{"formula": "AgInSeTe", "sg": "I2₁2₁2₁, no. 24", "xc": "PET-OMat-S (machine-learned potential)", "cell volume per atom [Å^3/atom]": 31.9}
{"formula": "LaLuZrGa₂", "sg": "I4̄m2, no. 119", "case": "at 8 GPa", "xc": "HSE06", "remark": "without LO-TO splitting", "highest optical phonon frequency at Γ [cm^-1]": 249}
{"formula": "cubic SnO₂", "sg": "Pa3̄, no. 205", "case": "-0.5% uniaxial strain along [111]", "expt.": "unstrained SnO2 (rutile, P42/mnm): highest zone-centre phonon 782 cm⁻¹ (single crystal, B2g)", "xc": "HSE06", "remark": "without LO-TO splitting", "highest optical phonon frequency at Γ [cm^-1]": 673}
{"formula": "Sn₂H₃Br", "sg": "Cmcm, no. 63", "xc": "rVV10", "theoretical E_g^dir [eV]": 1.287}
{"formula": "Mg6SO3Se2", "sg": "P1", "xc": "PBEsol", "harmonic mean of the directional hole effective masses [m_e]": 1.040, "shear modulus (VRH average) [GPa]": 16.64, "Young's modulus (Voigt–Reuss–Hill average) [GPa]": 45.73, "highest zone-center phonon frequency of the computed cell [cm^-1]": 545.9, "mixing enthalpy with respect to Cc Mg₃S₂Se and Cc Mg₃O₂Se [meV per atom]": 38.54, "Poisson's ratio (Hill)": 0.374}
{"formula": "LuTeF", "sg": "R3̄m, no. 166", "xc": "r2SCAN", "harmonic mean of the directional hole effective masses [m_e]": 0.284}
{"formula": "SbAs₃O₄F₄", "sg": "P1, no. 1", "xc": "HSE06+D3(BJ)", "remark": "without LO-TO splitting", "highest optical phonon frequency at Γ [cm^-1]": 819}
{"formula": "ordered In₀.₇₅Ga₀.₂₅As₀.₅Sb₀.₅", "sg": "Pmm2, no. 25", "xc": "PBEsol", "formation energy from the elements [eV per atom]": -0.12}
{"formula": "Hf4RhCu", "sg": "P4/mmm", "xc": "PET-MAD-S 1.6 (machine-learned potential)", "remark": "without LO-TO splitting", "highest optical phonon frequency at Γ [cm^-1]": 161}
{"formula": "ordered Hf₀.₅Zr₀.₅GeO₄", "sg": "I4̄m2, no. 119", "case": "+3% biaxial strain in the (100) plane, other dimensions held", "xc": "r2SCAN", "static dielectric constant κ": 18.3}
{"formula": "CdGa₂S₄", "sg": "P4̄2m, no. 111", "expt.": "CdGa2S4 (I-4): volume 22.37 Å³/atom (diffraction)", "xc": "r2SCAN", "cell volume per atom [Å^3/atom]": 22.8}
{"formula": "Ti₆GaN", "sg": "R3̄, no. 148", "xc": "LDA", "remark": "doubtful: it includes the strain energy of another functional's geometry", "formation energy from the elements [eV per atom]": -0.74}